First-principles data

[optB88-vdW] GaPt2Sc (P4/mmm, no. 123): computed E_gap = 0.0 eV
[HSE06] NaSbS2 (C2/c), on the lattice of NaAsS2: computed E_gap = 0.6 eV; vs lab value: unstrained NaSbS2 (monoclinic, C2/c): band gap 1.73 eV (powder, 300 K, UV-Vis diffuse reflectance)
[vdW-DF3-opt1] CuSbAs2 (I-42d, no. 122): computed E_gap = 0.0 eV
[HSE06] MoV2TiO6 (R3, no. 146), under biaxial strain of -2.4% in the (11-20) plane (remark: doubtful): computed E_gap = 1.1 eV